Formula	Space group	Case	Theory	Remark	Result	expt.
Fe1 Mn1 O4 V1	Imma	-	r²SCAN	-	formation energy from the elements -2.14 eV atom⁻¹	-
Cl1 Gd1 La4 S4	C2/m	-	r²SCAN	-	volume 24.7 Å³ per atom	-
GdAlO₃ (gadolinium aluminate)	I4/mcm	-	r²SCAN	-	highest magnetic moment on any atom 6.89 Bohr magnetons; magnetic polarization J 0.00 T; E(lowest non-FM order) − E(FM) -1 meV per magnetic atom	GdAlO3 (Pnma): ordered moment 6.1 μB (for Gd, below 0.83 of the Néel temperature, neutron diffraction)
Bi1 In2 Te2	P3̄m1	-	r2SCAN+rVV10	-	computed electronic band gap 0.20 eV	-
Mn1 Mo1 O6 V1	P1	-	r²SCAN	-	mass per unit volume 4.74 g/cm3; cohesion energy 5.59 eV atom⁻¹	-
Cs2 F6 Li1 Y1	Fm3̄m	-	r2SCAN+rVV10	-	computed electronic band gap 8.56 eV	-
Cu1 Sr1	P6₃/mmc	-	r²SCAN	-	mass per unit volume 4.02 g/cm3; cohesion energy 2.92 eV atom⁻¹; DOS(EF) 0.51 per eV per atom	-
Ba2 Ca1 O6 Po1	R3̄	-	r2SCANh	-	computed minimum direct band gap 3.38 eV; computed Eg (with SOC) 3.34 eV; mass per unit volume 6.56 g/cm3; energy relative to the most stable decomposition products -79 meV per atom	-
Mn3 O4 Sr1	R3̄m	-	r2SCAN+U	-	computed electronic band gap 2.31 eV	-
LiFeO2	Pnnm	-	r2SCAN+U	-	highest magnetic moment on any atom 3.94 Bohr magnetons; magnetic polarization J 0.00 T; E(lowest non-FM order) − E(FM) -199.7 meV per magnetic atom	LiFeO2 (tetragonal, I41/amd): ordered moment 4.5 μB (for Fe, 77 K)
LuHCl2	P63/mmc	-	rev-vdW-DF2	-	volume 18.4 Å³ per atom	-
K1 P1 Zn1	P6₃/mmc	-	G0W0 with the Wannier-Mott model (from r2SCAN)	with the Wannier-Mott model standing in for that equation	computed optical band gap (G0W0-BSE) 1.85 eV	-
Na2FeInO4	P2/m	-	r2SCAN+U	-	volume 11.5 Å³ per atom	-
Rb₂TiF₆ (rubidium hexafluorotitanate)	Fm3̄m	-	HSE06	-	computed minimum direct band gap 7.42 eV; mass per unit volume 3.29 g/cm3; energy relative to the most stable decomposition products 8 meV per atom	Rb2TiF6 (P-3m1): density 3.6 g/cm³
Cu1 Ge4 P3	Amm2	-	r²SCAN	-	volume 20.0 Å³ per atom	-
Ag2 As2 Ba1	I4/mmm	-	HSEsol	-	mass per unit volume 7.38 g/cm3; energy relative to the most stable decomposition products -5 meV per atom	-
Ba2NiIrO6	Fm-3m	-	r²SCAN	-	mass per unit volume 7.96 g/cm3; cohesion energy 5.21 eV atom⁻¹	-
Fe2 Sn1 U2	P4/mbm	-	r²SCAN	-	highest magnetic moment on any atom 2.03 Bohr magnetons; magnetic polarization J 0.17 T; abs(P(EF)) 42 %	-
LaTe (lanthanum monotelluride)	P6₃/mmc	-	GGA-PBE	-	magnetic moment 0.00 μ_B/atom	-
CoV2O4	I41/amd	-	r2SCAN+U	-	magnetic moment 0.14 μ_B/atom	CoV2O4 (spinel, Fd-3m): saturation moment per atom 0.171 μB (4 K)
Cs3 O4 Pa1	I4̄m2	-	HSE06	-	computed minimum direct band gap 2.87 eV	-
F6 Mn1 Na1 Rb2	I4/mmm	-	r2SCAN+U+rVV10	the magnetic order is undecided	highest magnetic moment on any atom 3.30 Bohr magnetons; magnetic polarization J 0.32 T; E(lowest non-FM order) − E(FM) 0.0 meV per magnetic atom	-
LiCrO₂ (lithium chromium oxide)	P3m1	-	r2SCAN+U	-	volume 9.4 Å³ per atom	LiCrO2 (R-3m): volume 8.76 Å³/atom (diffraction)
O10 P1 Pb1 V3	P1	gap: HSE06, wavelength: 589, thickness: 500	r2SCAN+U with independent particles and HSE06's gap	-	optical absorption coefficient α at 589 nm 0.00 per μm	-